chalcopyrite MgGeAs₂ / HSE06 / calculated least direct gap: 1.51 eV / calculated band gap with spin-orbit coupling: 1.45 eV / density: 4.15 g/cm³ / energy above competing phases: 8 meV/atom
Zn7GeF16 (C2) / r2SCAN / calculated band gap with spin-orbit coupling: 3.59 eV
orthorhombic Sc₃AsTe (Pnma) / PBEsol / bulk modulus: 85 GPa
KY2CuS4 (Cmcm), (130) surface / r2SCAN / surface energy: 0.5 J/m²
orthorhombic PtAs₂ (platinum arsenide) (Pbca) / r2SCAN+rVV10 / net moment: 0.0 μB per atom
cubic Ni₆TlInN₂ (nickel thallium indium nitride) (Fm3̄m) / r2SCAN / energy of formation: 0.0 eV per atom
monoclinic Al₁₄P₈Te₉ (P2₁) / HSE06 / calculated band gap: 1.9 eV
monoclinic Al₄CO₄ (Cc) / r2SCAN / bulk modulus: 139 GPa
tetragonal SnGe₉ (tin germanide) (I4̄) / QSGW with the vertex / band gap by QSGW with the vertex: 0.69 eV / least direct gap by QSGW with the vertex: 0.72 eV [measured: Ge0.9Sn0.1 (alloy, Fd-3m): smallest direct gap = 0.53 eV (film, 59 nm, 82 K, photovoltage spectroscopy)]
LuCo2P2 (I4/mmm), interstitial H / r2SCAN / change of the cell's net moment with one H atom added: 0.07 μB
tetragonal Be₃WN₄ (beryllium tungsten nitride) (I4̄2m) / HSE06 / calculated band gap: 4.4 eV
famatinite (Cu₃SbS₄) / RPBE / adsorption energy of OH by RPBE: 0.78 eV
hexagonal AlGeTe (P6₃mc) / the study of doping limits (r2SCAN+rVV10, against HSE06's band edges) / n-type doping limit below the conduction-band bottom: -0.05 eV / p-type doping limit above the valence-band top: -0.73 eV
monoclinic NaCuAl₂S₄ (sodium copper aluminum sulfide) (Pc) / r2SCAN / net moment: 0.0 μB per atom
VSbO5 (P212121) / r2SCAN+U+rVV10 / volume: 15 Å³ per atom
Sr4Ag6HgCd(AsO4)6 (P-1) / r2SCANh / calculated band gap: 2.2 eV
orthorhombic GaAl₃N₄ (gallium aluminum nitride) (Pmn2₁), N-site C (C_N) / the study of a defect (r2SCAN, against HSE06's band edges, with one trapped carrier's self-interaction removed) / defect's formation energy in mid-gap, under the growth that favours it: 2.73 eV
rhombohedral PaB₂C (R3̄m), Cu as a dilute alloying solute / r2SCAN / heat of solution of Cu: 1.97 eV / heat of solution of Cu at saturation: 1.97 eV / change of volume by one atom of Cu: -4.4 Å³ / excess of the heat at saturation over that from the element: 0.00 eV
monoclinic Pb₈Tb₁₈WI₁₈ (lead terbium tungsten iodide) (Cm), nonmagnetic calculation / r2SCAN+rVV10 / volume: 35 Å³ per atom
orthorhombic CdAl₄As₂S₄ (C222) / G0W0 with spin-orbit coupling / calculated band gap: 3.0 eV
orthorhombic Tm₂ZrS₅ (thulium zirconium sulfide) (Pnma) / r2SCAN+rVV10 / volume: 20 Å³ per atom
orthorhombic KNd₁₂Co₁₂Si₁₂ (potassium neodymium cobalt silicide) (Cmmm) / r2SCAN+rVV10 (remark: 4f moments left out) / largest atomic moment: 0.78 μB / magnetisation: 0.00 T / size of the spin polarisation at Fermi level: 0.00 % / lead of parallel spins over the best other order: -11 meV per magnetic atom
W5OsSi2 (P4mm) / LDA / shear modulus: 134 GPa / Young's modulus: 350 GPa
SrBe4SnO7 (P63mc), neutral O vacancy, O-rich / r2SCAN+rVV10 / defect formation energy: 5.9 eV